Calculated properties

Be2Ge2As3P [C2] by r²SCAN -> volume 19.2 Å³ per atom
ScHf2Sn [Cmcm] by r²SCAN (remark: 41% if the elements aren't told apart) -> share of the equilibrium shape on its main form of face 27 %
YFe2Al [Pmma] by r²SCAN (remark: the magnetic order is undecided) -> largest atomic moment 2.50 μB, magnetisation 0.71 T, size of the spin polarisation at Fermi level 9 %, lead of parallel spins over the best other order 3 meV per magnetic atom
MnCo4Ga3 [Fmm2] by r²SCAN -> largest atomic moment 3.32 μB, magnetisation 0.00 T, size of the spin polarisation at Fermi level 0.00 %, lead of parallel spins over the best other order -9 meV per magnetic atom
Ba2SrUO6 [R-3] by HSE06 -> computed band gap 4.21 eV
PrNi [Cmcm] by r²SCAN -> formation energy -0.24 eV per atom; vs lab value: formation enthalpy = -56.19 kJ/mol (powder, high-temperature direct synthesis calorimetry)
NiIrGe2(101) slab [P21/m], NM calculation by r²SCAN -> work function 4.79 eV
YCoO3 [Pnma] by r2SCAN+rVV10 -> computed least direct gap 1.02 eV